First-principles data

With revPBE+D3, we obtain for Heusler Ni2VSn in Fm-3m (remark: in its own antiferromagnetic order) a magnetic moment per atom of 0.0 μ_B/atom.
With r2SCAN+D4, we obtain for pseudobrookite-type MgTi2O5 a V/N of 11 A^3/atom. As measured, it has a volume of 11.37 Å³/atom (diffraction).
Calculations on AlB2-type LuB2 with rVV10 yield a cell length a of 3.237 Å and a unit-cell parameter c of 3.725 Å. When LuB2 (P6/mmm) is measured, a = 3.246, c = 3.704 Å (hexagonal).
Calculations on La3CuO2S3 in Pnma with r2SCAN0 yield a cell length a of 14.054 Å, a b-axis lattice constant of 3.936 Å and a unit-cell parameter c of 12.543 Å. Measurements on La3CuO2S3 (Pnma) find a = 14.032, b = 3.934, c = 12.521 Å (diffraction, on the paper's own axes).
With r²SCAN, we obtain for Cu2MnAl Heusler alloy in Fm-3m a magnetic moment per atom of 0.9 μ_B/atom. When it is measured, the saturation moment per atom is 1 μB (extrapolated to 0 K).
Calculations on Hg3Se2Br2 in C2/m (geometry from r2SCAN plus rVV10 nonlocal correlation) with HSE06 with spin-orbit coupling yield a calculated direct band gap of 2.39 eV. Measurements on it find a band gap of 2.22 eV (direct).
Calculations on V2AlC MAX phase with revPBE+D3 yield a formation energy of -0.5 eV per atom. As measured, it has a formation enthalpy of -188 kJ/mol (give or take 0.037, at 298 K, from a reaction's equilibrium temperature).
Calculations on β-Ga2Se3 in Cc (on the r2SCAN structure) with PBE0 yield a calculated direct band gap of 2.75 eV. In the lab, it shows a band gap of 1.98 eV (β, 300 K, electrical).
Calculations on Tl6SI4 in P4/mnc with vdW-DF2 yield a formation energy of -0.7 eV per atom. When it is measured, the formation enthalpy is -595 kJ/mol, or -0.561 eV per atom (at 298 K, by electromotive force measurements).
Calculations on B20 FeGe in P213 with HSE06+D3 yield a magnetic moment per atom of 1.2 μ_B/atom. In experiments on it, the net moment is 0.5 μB/atom (on a bulk sample).
With LAK, we obtain for B2 ScCu in Pm-3m a formation energy of -0.2 eV per atom.
With vdW-DF-cx, we obtain for K3B6O10Br in R3m a V/N of 13 A^3/atom. As measured, it has a volume of 13.08 Å³/atom (293 K, diffraction).
Calculations on tetragonal TlInSe2 (geometry from r2SCAN plus rVV10 nonlocal correlation) with PBE0 yield a calculated bandgap energy of 1.7 eV. Experimentally, TlInSe2 (I4/mcm) has a band gap of 1.22 eV (single crystal, 300 K, indirect).
Calculations on ErPO4 in I41/amd with LAK yield a V/N of 12 A^3/atom. As measured, ErPO4 (I41/amd) has a volume of 11.73 Å³/atom (diffraction).
Calculations on Cd2Re2O7 in Fd-3m with r2SCAN+D3 yield a compressional wave velocity vp of 5.84 km s⁻¹, a transverse acoustic velocity of 3.19 km s⁻¹ and a θD of 461 K. Experiment gives Cd2Re2O7 (Fd-3m) a Debye temperature of 458 K.
With r²SCAN, we obtain for Ca3Ga3TaSi2O14 in P321 a stiffness matrix element C66 of 41.0 GPa. Experimentally, it has a C66 of 40.6 GPa (impedance and pulse-echo).